RPBE run on ordered W0.2Mo0.8 [I4/m] finished: calculated energy band gap = 0.0 eV
LDA run on Ag2CO3 [P21/m], (001) surface, 4.9 Å film finished: calculated energy band gap = 1.5 eV; vs measured: bulk Ag2CO3 (monoclinic, P21/m): band gap 2.36 eV (powder, UV-vis diffuse reflectance)
PBE run on IrO2 (001) surface [P4_2/mnm], thickness t = 4.7 Å finished: E_vac − E_F = 4.7 eV
PBEsol run on cubic RuTe2 finished: unit-cell parameter a = 6.376 Å, mass per unit volume = 9.128 g cm⁻³, mean nearest-neighbour (NN) spacing = 2.638 Å, average distance d_avg from Te to the 4 nearest atoms = 2.686 Å; vs measured: a = 6.373 Å (pyrite type (C2)), density 9.066 g/cm³ (pyrite)
SCAN run on chalcopyrite GeMgP2 (110) surface, thickness t = 8.2 Å (remark: doubtful: it includes the strain energy of another functional's geometry) finished: specific surface energy = 0.8 J m⁻²
PBE run on Ti2PBr [P-6m2], (11-20) surface, 6.7 Å film finished: specific surface energy = 0.9 J m⁻²
SevenNet-l3i5 (machine-learned potential) run on CdS6Zn5 [P3m1], neutral S vacancy defect (site 3 of 6), 36 atoms per supercell, pure elements as reference finished: formation energy E_f = 3.4 eV
r2SCAN run on B2NbSc (100) surface [Pmn2_1], thickness t = 9.5 Å finished: E_vac − E_F = 3.5 eV